Computed values

monoclinic RuCoNi₂Si₈ (space group P2/m), (001) plane strained biaxially by +2.4%
functional: RPBE
N(E) within ~0.4 eV of EF: 0.305 states/eV per atom

kagome LuMn6Sn6 (space group P6/mmm)
functional: WC
N(E) within ~0.4 eV of EF: 0.585 states/eV per atom
spin polarisation near the Fermi level: -16.67 %
maximum site-projected spin moment: 2.338 μ_B
observed: ordered moment = 2.15 μB (for Mn, 2 K, neutron diffraction)